First-principles data

Ti4CoAg3 (P4/mmm) was studied in PBEsol (remark: doubtful: it relaxed to a cell whose proportions differ from the given one's by over 8%), where its density of states within about 0.4 eV of the Fermi level equals 1.223 states/eV per atom, its spin polarisation near the Fermi level equals 2.09 % and its largest spin moment on one atom equals 0.247 μB.
Within ωB97X, orthorhombic CdSnO$_3$ is found to have a theoretical widest gap near the Fermi level of 7.465 eV and a theoretical gap between filled and empty levels of 7.465 eV. Experiment gives CdSnO3 (Pnma) an optical gap of 3.0 eV (at an unstated temperature).
Within SevenNet-l3i5 (machine-learned potential), a N atom occupying an O lattice site in Na2 O4 P1 Tl1 (I$\bar{4}$2m, tetragonal) (substitution level 1/16) is found to have a substitution energy of 4.77 eV.
Within WC, the O3 Pb1 Sn1 (110) surface (C2/m, monoclinic) (12.7 Å slab) (remark: doubtful: it includes the strain energy of another functional's geometry) is found to have a surface energy of 0.66 J/m².
Within r2SCAN, Nb2Co3Cu (Ama2) is found to have a volume of 13.2 Å³ per atom.
An As atom occupying a Se lattice site (next to 4 Zn) in Cd1 S6 Se2 Zn7 (P1, triclinic) (substitution level 1/4) was studied in r2SCAN, where its lattice constant a equals 3.858 Å, its lattice constant b equals 6.784 Å, its lattice constant c equals 13.41 Å, its mean distance from the doped site to its 4 nearest neighbours equals 2.404 Å and its change in volume per atom equals -0.136 %.
the Mg1 Ni1 O3 (100) surface (Pnma, orthorhombic) (7.7 Å slab) was studied in r2SCAN, where its mean distance to the nearest neighbour equals 1.847 Å, its distance between the film's outermost nuclei equals 6.805 Å and its shortest distance between two atoms equals 1.745 Å.
Within HSEsol, the Ag1 Ba2 Sr1 (010) surface (Pnma, orthorhombic) (16.6 Å slab) is found to have a theoretical band gap of 0.00 eV.
Within r2SCAN, Co1 Ir1 Te2 Y7 (Cm, monoclinic) is found to have a density of 6.377 g/cm³, a mean distance to the nearest neighbour of 2.925 Å, a lattice constant a of 18.36 Å, a lattice constant b of 3.917 Å, a lattice constant c of 9.560 Å and a β of the conventional cell of 121.2 °.
Within MS-PBEl, Au1 Nb3 Ta2 (Cmmm, orthorhombic) (remark: doubtful: it includes the strain energy of another functional's geometry) is found to have an energy of mixing from Nb5Au and Ta5Au in the Cmmm structure of 6.808 meV/atom.
Within DD-r²SCANH, Ba1 Cl1 N1 Sr1 (R3m, rhombohedral) is found to have a theoretical widest gap near the Fermi level of 3.204 eV and a theoretical gap between filled and empty levels of 3.204 eV.
Within rMS-RPBEl, the (100) surface of LaO2 (P-1) (8.8 Å film) (remark: doubtful: it includes the strain energy of another functional's geometry) is found to have a surface energy of 0.39 J/m².